According to vdW-DF2, orthorhombic ordered In0.5Ga0.5As0.25Sb0.75 in Pmm2 has an E_form of -0.16 eV/atom. According to DFT-r2SCAN, orthorhombic YAlO3 in Imma has an atomic volume of 10.1 Å3/atom. Experiment gives YAlO3 (P63/mmc) a volume of 12.34 Å³/atom (diffraction). According to AM05, tetragonal ordered Mg0.5Cd0.5Sc4Zr in I4/mmm (ε_biax = +1.6% in the (110) plane) has a N(E) within ~0.4 eV of EF of 1.492 states/eV per atom. At the PET-MAD-S 1.6 (machine-learned potential) level, trigonal ordered Ga0.5Al0.5As0.25Sb0.75 in P3m1 (ε_biax = -1% in the (11-20) plane) shows a lowest Γ-point phonon frequency excluding acoustic modes (imaginary reported as negative) of 41.25 cm⁻¹. According to PET-OMat-S (machine-learned potential), tetragonal HfV2N in P4/nmm has a VRH shear modulus G of 81.46 GPa, a Young's modulus (Voigt–Reuss–Hill average) of 215.3 GPa, a C11 of 332.6 GPa, a C12 of 157.0 GPa, a C13 of 128.1 GPa and a C33 of 319.4 GPa. According to SOGGA, ZnAs in Pbca (-2.4% uniaxial strain along [010], other dimensions held) has a calculated Eg^dir of 0.685 eV. At the DFT (LDA) level, SrAl2C2 in P-3m1 shows an atomic volume of 13.6 Å3/atom. At the MACE-MPA-0 (machine-learned potential) level, monoclinic SrCaTi2SnO8 in Cm shows a lowest Γ-point phonon frequency excluding acoustic modes (imaginary reported as negative) of -88.58 cm⁻¹. According to DFT-r2SCAN, Zn3PCl2I in Pm has a CBM effective mass of 0.27 mₑ. At the PET-OMat-S (machine-learned potential) level, cubic MgZnSn in F-43m shows an E_form of -0.08 eV/atom. At the HSE06+D3(BJ) level, monoclinic ThSe2Cl2 in C2/m (ε_biax = -3% in the (001) plane) shows a calculated energy gap of 1.81 eV. At the DFT-PBEsol level, MgSc2HfO6 in R-3 (remark: doubtful) shows a CBM effective mass of 2.96 mₑ.